{"compound": "tetragonal IrRh2Pt", "space_group": "I4/mmm", "method": "r2SCAN", "resistivity at 300 K [μΩ cm]": 7.5}
{"compound": "rhombohedral CsK2Ag3Sb2", "space_group": "R-3m", "system": "lattice fixed to that of RbK2Ag3Sb2", "method": "r2SCAN", "mean distance to the nearest neighbour [Å]": 3.088, "mean distance from the Cs site to its 18 nearest neighbours [Å]": 4.080}
{"compound": "monoclinic MoO2I2", "space_group": "C2/c", "system": "at 4 gigapascals", "method": "rVV10", "lowest optical phonon at the zone centre (negative if imaginary) [cm⁻¹]": 46.49}
{"compound": "tetragonal LiNaAl2S4", "space_group": "I-4", "method": "PBEsol", "volume [Å³ per atom]": 21.1}
{"compound": "orthorhombic HfWAu8", "space_group": "Cmmm", "method": "LDA", "density of states within about 0.2 eV of the Fermi level [states/eV per atom]": 0.533}
{"compound": "YPd2As2", "space_group": "P-3m1", "method": "HSE06", "volume [Å³ per atom]": 19.5}
{"compound": "Pt4Ni6LiAu", "space_group": "I4/mmm", "method": "vdW-DF", "density of states within about 0.4 eV of the Fermi level [states/eV per atom]": 1.319, "spin polarisation near the Fermi level [%]": -37.69, "largest spin moment on one atom [μB]": 0.648}
{"compound": "monoclinic Cu2B2S3Se", "space_group": "C2", "system": "(001) plane strained biaxially by -1%", "method": "r2SCAN", "remark": "without LO-TO splitting", "top optical phonon [cm⁻¹]": 657}
{"compound": "monoclinic YScZn4", "space_group": "C2/m", "system": "lattice fixed to that of YScAg4", "method": "HSE06", "theoretical band gap [eV]": 0.00}
{"compound": "tetragonal Zr4RhGa", "space_group": "I422", "method": "r2SCAN", "resistivity times mean free path, ρλ (along c) [10⁻¹⁶ Ω m²]": 9.689}
{"compound": "cubic TaIrSi", "space_group": "F-43m", "method": "PBEsol", "bulk modulus [GPa]": 229}
{"compound": "Sn2Nb2O7", "space_group": "C2/m", "method": "LDA", "theoretical smallest direct gap [eV]": 1.888}
{"compound": "trigonal Mo4W5", "space_group": "P-3m1", "method": "r2SCAN+rVV10+SOC", "volume [Å³ per atom]": 15.7}
{"compound": "tetragonal perovskite SrHfO3", "method": "HSE06", "theoretical smallest direct gap [eV]": 5.713, "measured": "SrHfO3 (Pnma): band gap = 6.1 eV (film, spectroscopic ellipsometry)"}
{"compound": "trigonal HfZrSe2Te2", "space_group": "P-3m1", "system": "(0001) plane strained biaxially by -0.5%", "method": "r2SCAN+D3(BJ)", "strain normal to the (0001) plane [%]": 0.223}
{"compound": "Be2SnSiP4", "space_group": "I-4", "system": "+2% biaxial strain in the (001) plane", "method": "PBEsol", "remark": "doubtful", "static permittivity": 12.4}